Calculated properties

We ran DD-r2SCANH with spin-orbit coupling on RbGaTe₂ in No. 140 and found that its offset of the lowest direct gap above the band gap computed with DD-r²SCANH is 0.59 eV.
When KGaSb₄ in No. 62 is calculated with hybrid DFT (HSE06), the V/N is 33 Å3/atom.
We ran DFT (r2SCAN) on RbTa(PO₄)₂ in No. 12 and found that its V/N is 16 Å3/atom.
When HfSn15O32 in Fmmm is calculated with B3LYP, the calculated E_gap is 3.0 eV.
We ran DFT (r2SCAN) on Mg₂In₅ in No. 15 and found that its shear modulus G is 4 GPa and its Young's modulus (Y) is 13 GPa.
When a (10-14)-oriented surface of Li₂Ti₄O₉ in No. 165 is calculated with DFT (r2SCAN), the ionization potential (IP) is 7.5 eV.
We ran HSE06+D3 on Tl₂CdGeTe₄ in No. 121 and found that its V/N is 30 Å3/atom. Experimentally, it has a volume of 31.08 Å³/atom (175 K, diffraction).
When Pd₁₃Ge₂ in No. 2 is calculated with DFT (r2SCAN), the theoretical density is 11.31 g/cm3, the signed distance to the hull of all other phases (positive above) is 32 meV atom⁻¹, the atomisation energy per atom is 4.28 eV/atom and the density of states at the Fermi level is 0.65 per eV per atom.